| formula | symmetry | system | theory | remark | result | experimental value |
|---|---|---|---|---|---|---|
| Ga2S3 | R-3c | +2.4% biaxial strain in the (0001) plane | CHGNet 0.3.0 (machine-learned potential) | - | average volume per atom 19.9 Å3/atom | unstrained Ga2S3 (Cc): volume 21.34 Å³/atom (294 K, diffraction) |
| NbVO4 | Cmmm | (100)-plane biaxial strain: +1% | DFT-PBE | - | length of lattice vector a 6.601 angstrom; b lattice parameter 6.798 angstrom; lattice parameter c 3.032 angstrom; crystallographic density Dx 5.074 g/cm^3; average nearest-neighbour interatomic distance 2.006 angstrom; minimum first-shell coordination distance d_min of V 1.995 angstrom | - |
| TiZrSr2O6 | I4/m | (110)-plane biaxial strain: +1.5% | DFT-PBEsol | - | average volume per atom 13.0 Å3/atom | - |
| Mn2Na2KF7 | I4/mmm | - | PBE+U | - | largest local magnetic moment (spin contribution) 4.650 Bohr magnetons | - |
| PbGe3 | P-4m2 | - | WC | - | average volume per atom 27.0 Å3/atom | - |
| Ba2HgGeO5 | Pmm2 | - | MACE-MPA-0 (machine-learned potential) | - | ΔEf -1.82 eV atom⁻¹ | - |
| gamma-Si3N4 | Fd-3m | -1.5% biaxial strain in the (001) plane | r2SCAN+D3(BJ) | - | average volume per atom 8.0 Å3/atom | unstrained Si3N4 (P63/m): volume 10.39 Å³/atom (200 K, diffraction) |
| Ti2TaMoSe8 | Pmm2 | - | DFT (LDA) | - | ΔEf -0.92 eV atom⁻¹ | - |
| HfZr3S8 | P-43m | - | DFT-PBE | - | electron effective mass m* 0.37 m₀ | - |
| Pb3Si | P3m1 | - | PBE+D3 | - | D(E) averaged from about 0.2 eV below to about 0.2 eV above EF 0.341 states/eV per atom; Voigt–Reuss–Hill shear modulus 10.29 GPa; polycrystalline Young's modulus (Hill) 27.49 GPa; elastic stiffness constant C11 40.68 GPa; elastic stiffness constant C12 20.18 GPa; elastic stiffness constant C13 19.35 GPa | - |
| CoMnNb2Sb2 | R3m | - | DFT (LDA) | doubtful: it includes the strain energy of another functional's geometry | ΔEf -0.37 eV atom⁻¹ | - |
| SnRe2WTe8 | Pm | at 4 GPa | PBE+D3(BJ) | - | D(E) averaged from about 0.4 eV below to about 0.4 eV above EF 0.558 states/eV per atom | - |